Task: estimate the PET-OMAD-S (machine-learned potential) result for paraelectric LiNbO3 (at 3 GPa).
Answer: V/N 10.4 A^3/atom
As measured, LiNbO3 (R-3c) at ambient pressure has a volume of 10.29 Å³/atom (diffraction).

Q: What does MACE-MPA-0 (machine-learned potential) give for Li2H6SeSO10 (P1) (remark: without LO-TO splitting)?
A: The highest Γ-point phonon frequency is 3620 1/cm.

Q: What does DFT-PBE give for Sr2HfTiO6 (Fm-3m) (+1.6% biaxial strain in the (001) plane) (remark: doubtful)?
A: The directionally averaged hole effective mass (harmonic mean) is 1.288 mₑ and the strain energy per atom is 6.906 meV per atom.

Q: What does PBE+D3(BJ) give for ordered CdS0.75Se0.25 (P3m1)?
A: The directionally averaged hole effective mass (harmonic mean) is 0.321 mₑ.